DFT results

CuPd₅P₂As₂ (space group Fmm2), ε_biax = +1.2% in the (010) plane by GGA-PBEsol -> volume 17.6 Å³/atom
B20 manganese monosilicide (space group P2₁3) by DFT-LDA -> density of states within about 0.2 eV of the Fermi level 0.898 states/eV per atom, spin polarisation near the Fermi level -13.49 %, largest spin moment on one atom 0.679 μB; vs observed: ordered moment = 0.4 μB (B20, for Mn, approximate, low-temperature helical phase)
titanium disilicide (space group Immm) by GGA-PBE -> energy of formation -0.36 eV/atom; vs observed: TiSi2 (orthorhombic, Fddd): formation enthalpy = -42.9 kcal/mol
Tl₂SnGeCl₆ (space group Pm) by GGA-PBEsol -> volume 28.5 Å³/atom
NiAg (space group R3̄m), uniaxial strain ∥ [0001]: +0.5% by EAM (force field) -> energy relative to the unstrained cell 0.160 meV/atom, uniaxial stress, positive in tension 0.715 GPa
GaB₅N₃P₃ (space group P3m1), under an applied pressure of 3 GPa by DFT-LDA -> density of states within about 0.4 eV of the Fermi level 0.102 states/eV per atom
ordered RuGe₀.₂₅Si₀.₇₅ (space group R3) by GGA-PBE -> volume 13.6 Å³/atom
h-boron nitride, uniaxial strain ∥ [11̄00]: -2.4% by HSE06@PBE (remark: doubtful: the cells may differ in a second way, such as a distortion that only some of them made, so their differences needn't come from the stated change) -> calculated band gap 4.84 eV; vs observed: unstrained BN (hexagonal, P63/mmc): band gap = 6.4 eV (approximate)
Hf₃Ni₃Sb₄ (space group I4̄3d) by GGA-PBE -> largest spin moment on one atom 0.000 μB
SnGe₂C (space group P6̄m2) by PET-OMAD-S (machine-learned potential) (remark: without LO-TO splitting) -> top optical phonon 661 cm-1
ordered WS₀.₅Se₁.₅ (space group Pmn2₁), shear strain of +5.4% between the [100] and [010] directions by PET-OMAD-S+D3(BJ) (machine-learned potential) -> energy relative to the unstrained cell 3.928 meV/atom, shear stress 1.097 GPa
AlB₅P₆ (space group Cm), [100] axis strained by +1.6%, remaining dimensions unchanged by GGA-PBEsol -> calculated smallest direct gap 1.401 eV
AlB₃N₄ (space group Pmm2) by r2SCAN+D4 -> calculated smallest direct gap 3.311 eV
K₂Mn₃Si₅O₁₄ (space group P1̄) by r²SCAN -> net moment 0.21 μB/atom
Ac₂ZnGe (space group Fm3̄m) by r²SCAN -> density of states within about 0.2 eV of the Fermi level 0.766 states/eV per atom, mean Fermi velocity 4.128 10⁵ m/s, shear modulus (Hill average) 22.35 GPa, Young's modulus (Hill average) 58.30 GPa, elastic constant C11 73.13 GPa, elastic constant C12 37.81 GPa
CsRbSCl₆ (space group I4̄m2) by WC -> calculated band gap 2.08 eV
cesium germanium chloride (space group R3m) by GGA-PBEsol -> bulk modulus 14 GPa
ordered Zr₀.₅Ti₀.₅Si (space group Pmn2₁), under an applied pressure of 2.5 GPa by GGA-PBE -> lattice constant a 3.709 Å, lattice constant b 6.724 Å, lattice constant c 5.157 Å, density 5.041 g/cm³, mean distance to the nearest neighbour 2.531 Å, shortest distance from Si to its first shell of neighbours 2.429 Å
NaAg₂SbS₄ (space group I4̄2m) by WC -> mean electron mass 0.16 m_e
scandium aluminate (space group R3̄) by HSE -> calculated smallest direct gap 6.626 eV
HgMgS2 (space group P63mc) by GW (G₀W₀@PBE) -> calculated smallest direct gap 1.429 eV
KNiF3 (space group P4/mmm), at 1.5 GPa by HSE -> calculated band gap 5.18 eV; vs observed: KNiF3 (cubic perovskite, Pm-3m) at ambient pressure: band gap = 6.2 eV (approximate value)
InGa3Al2N6 (space group Cm), +0.5% biaxial strain in the (001) plane by GGA-PBE -> lattice constant a 12.03 Å, lattice constant b 3.256 Å, lattice constant c 7.688 Å, density 5.278 g/cm³, mean distance to the nearest neighbour 1.948 Å, shortest distance from In to its first shell of neighbours 2.107 Å
Ru₂PtAg (space group P3m1) by LDA (VWN) -> density of states within about 0.4 eV of the Fermi level 0.705 states/eV per atom
strontium lanthanum gallate (space group I4mm), uniaxial strain ∥ [110]: +2% by WC -> mean electron mass 0.73 m_e
lead metastannate (space group Pca2₁) by GGA-PBEsol -> volume 14.8 Å³/atom; vs observed: PbSnO3 (Fd-3m): volume = 15.39 Å³/atom (diffraction)
GeBiInTe₄, two-dimensional structure, uniaxial strain ε_xx = -1.2%, x ∥ shortest lattice vector by HSE (remark: doubtful: the cells may differ in a second way, such as a distortion that only some of them made, so their differences needn't come from the stated change) -> ionization energy 5.50 eV
ordered Sn₀.₅Ge₀.₅Se₂ (space group P3̄m1) by PBE+D3(BJ) -> density of states within about 0.2 eV of the Fermi level 0.182 states/eV per atom, shear modulus (Hill average) 18.56 GPa, Young's modulus (Hill average) 47.82 GPa, elastic constant C11 105.9 GPa, elastic constant C12 35.45 GPa, elastic constant C13 23.12 GPa
VWC₂ (space group P6̄m2), shear strain of +6.75% between the [11̄00] and [0001] directions by GGA-PBE (remark: doubtful: it includes the strain energy of another functional's geometry) -> energy relative to the unstrained cell 21.67 meV/atom
ordered Ta₀.₅Nb₀.₅ (space group Cmmm), cell parameters taken from TaW by r²SCAN (remark: without LO-TO splitting) -> top optical phonon 180 cm-1
AlB3N2P2 (space group R3m), at 9 GPa by GFN1-xTB (tight binding) -> mean electron mass 0.36 m_e
Mo₂RhNiAl₄ (space group R3̄m) by revPBE (remark: doubtful: it includes the strain energy of another functional's geometry) -> energy of formation -0.28 eV/atom